{"formula": "monoclinic Pd2Cu5", "sg": "C2/m", "xc": "r2SCAN", "average volume per atom [Å^3/atom]": 13}
{"formula": "Si2CGe", "sg": "Fmm2", "xc": "PBEsol", "average volume per atom [Å^3/atom]": 16}
{"formula": "tetragonal Ba4TiSn3S12", "sg": "I4mm", "xc": "SevenNet-l3i5 (machine-learned potential)", "average volume per atom [Å^3/atom]": 28}
{"formula": "cubic Rb6TeSF2", "sg": "Fm-3m", "xc": "r2SCAN", "average volume per atom [Å^3/atom]": 32}
{"formula": "monoclinic ordered Cu2HfSe2.5S0.5", "sg": "Pm", "xc": "r2SCAN", "average volume per atom [Å^3/atom]": 21}
{"formula": "monoclinic Hg2MnTcF12", "sg": "C2/m", "xc": "rev-vdW-DF2", "remark": "doubtful: the cell isn't fully relaxed", "average volume per atom [Å^3/atom]": 14}
{"formula": "orthorhombic DySBr", "sg": "Pmmn", "xc": "r2SCAN+D3(BJ)", "average volume per atom [Å^3/atom]": 29}
{"formula": "BaLa2Co", "sg": "P-3m1", "xc": "MACE-MPA-0 (machine-learned potential)", "average volume per atom [Å^3/atom]": 37}
{"formula": "monoclinic CsCu3SSe", "sg": "Cm", "xc": "r2SCAN", "average volume per atom [Å^3/atom]": 28}
{"formula": "orthorhombic ordered Mg0.25Zn0.5Cd0.25O", "sg": "Pmmm", "xc": "PBEsol", "average volume per atom [Å^3/atom]": 11}
{"formula": "Rb2SrZn2Se3S", "sg": "Cm", "xc": "MACE-MPA-0 (machine-learned potential)", "average volume per atom [Å^3/atom]": 30}
{"formula": "GaB4As4Sb", "sg": "I-4", "xc": "PBEsol", "average volume per atom [Å^3/atom]": 16}
{"formula": "LaNiAu2", "sg": "Cmcm", "xc": "PBEsol", "average volume per atom [Å^3/atom]": 19}
{"formula": "Ba5SnS6", "sg": "C2/m", "xc": "r2SCAN", "average volume per atom [Å^3/atom]": 32}
{"formula": "β-Ag2CdI4", "sg": "I-42m", "xc": "PET-MAD-S 1.6 (machine-learned potential)", "average volume per atom [Å^3/atom]": 38}
{"formula": "monoclinic Ba3Zn2NiO6", "sg": "C2", "xc": "HISS", "average volume per atom [Å^3/atom]": 17}
{"formula": "trigonal Ti3Cu4Al2", "sg": "P-3m1", "xc": "SevenNet-l3i5 (machine-learned potential)", "average volume per atom [Å^3/atom]": 14}
{"formula": "monoclinic Y4NiPd2PtAs4", "sg": "Pm", "xc": "r2SCAN", "average volume per atom [Å^3/atom]": 20}
{"formula": "monoclinic Mg6CrWN8", "sg": "Cm", "xc": "PET-OMat-S+D3(BJ) (machine-learned potential)", "average volume per atom [Å^3/atom]": 12}
{"formula": "orthorhombic BaCaAg2TeSF2", "sg": "Imm2", "xc": "r2SCAN", "average volume per atom [Å^3/atom]": 21}
{"formula": "BiS2", "sg": "C2/m", "xc": "HSE06+D3", "average volume per atom [Å^3/atom]": 24}
{"formula": "cubic RhPS", "sg": "P2_13", "xc": "HSE06", "average volume per atom [Å^3/atom]": 15}
{"formula": "monoclinic ordered Mo2.5W0.5Ir2Ni", "sg": "Cm", "xc": "MACE-MPA-0 (machine-learned potential)", "average volume per atom [Å^3/atom]": 14}
{"formula": "tetragonal CoInSn", "sg": "P4/mbm", "xc": "SevenNet-l3i5 (machine-learned potential)", "average volume per atom [Å^3/atom]": 19}
{"formula": "orthorhombic Pt2AuCu3Pd2", "sg": "Fmmm", "xc": "r2SCAN", "average volume per atom [Å^3/atom]": 14}
{"formula": "monoclinic Sr2CaPbSe4", "sg": "P2/m", "xc": "PBEsol", "average volume per atom [Å^3/atom]": 29}
{"formula": "Mg3Zr2", "sg": "R-3m", "xc": "PBEsol", "average volume per atom [Å^3/atom]": 23}
{"formula": "monoclinic Ti5VPb2O", "sg": "Cm", "xc": "SevenNet-0 (machine-learned potential)", "average volume per atom [Å^3/atom]": 17}
{"formula": "orthorhombic Ta3B4", "sg": "Immm", "xc": "PBEsol", "average volume per atom [Å^3/atom]": 10, "expt.": "volume 10.30 Å³/atom (diffraction)"}
{"formula": "orthorhombic LiVF4", "sg": "Cmmm", "xc": "SevenNet-l3i5 (machine-learned potential)", "average volume per atom [Å^3/atom]": 12}
{"formula": "Cs2Ga2As2O", "sg": "C2/m", "xc": "PBEsol", "average volume per atom [Å^3/atom]": 26}
{"formula": "φ-AgIn2", "xc": "r2SCAN", "average volume per atom [Å^3/atom]": 22, "expt.": "volume 22.17 Å³/atom (diffraction)"}